DFT results

Q: What does r²SCAN give for Ga2Ta4C (P-3m1)?
A: The mean atomic volume is 15.7 A^3/atom.

Q: What does r²SCAN give for Ga9Ag2Ca3 (Immm)?
A: The mean atomic volume is 19.2 A^3/atom.

Task: estimate the r²SCAN result for Rh12Ca2Sb7 (P-6).
Answer: mean atomic volume 18.2 A^3/atom

Task: estimate the r2SCAN+rVV10 result for InAsSe (P-1).
Answer: mean atomic volume 27.4 A^3/atom

Task: estimate the r2SCAN+rVV10 result for Pt2CsTe3 (R-3m).
Answer: mean atomic volume 32.5 A^3/atom

Task: estimate the r2SCAN+rVV10 result for Ga4Te3 (Pnnm).
Answer: mean atomic volume 26.4 A^3/atom

Task: estimate the HSE06+D3 result for MoYO3 (Pnma).
Answer: mean atomic volume 11.8 A^3/atom

Q: What does r²SCAN give for CaCu5-type Co5Gd?
A: The mean atomic volume is 13.9 A^3/atom.
In experiments on it, the volume is 14.12 Å³/atom (diffraction).

Task: estimate the r²SCAN result for Zr4NiGe (P4/mcc).
Answer: mean atomic volume 19.4 A^3/atom

Q: What does r²SCAN give for Mg2GeS4 (I-4)?
A: The mean atomic volume is 22.9 A^3/atom.

Task: estimate the r²SCAN result for Sc10Tl4O3 (I4/mmm).
Answer: mean atomic volume 18.7 A^3/atom

Task: estimate the r²SCAN result for CaAl9ZrO15(BO3) (P63/m).
Answer: mean atomic volume 9.3 A^3/atom
When CaAl9ZrO15(BO3) (P63) is measured, the volume is 9.29 Å³/atom (diffraction).

Q: What does r2SCAN+U give for Fe2O9S2 (C2/m)?
A: The mean atomic volume is 11.9 A^3/atom.

Q: What does r2SCAN+rVV10 give for Ag3CuCl4 (Pmn21)?
A: The mean atomic volume is 22.5 A^3/atom.

Task: estimate the r²SCAN result for HgNa12 (Im-3).
Answer: mean atomic volume 35.0 A^3/atom

Q: What does r²SCAN give for MgGeAs2 (magnesium germanium arsenide) (I-42d)?
A: The mean atomic volume is 24.7 A^3/atom.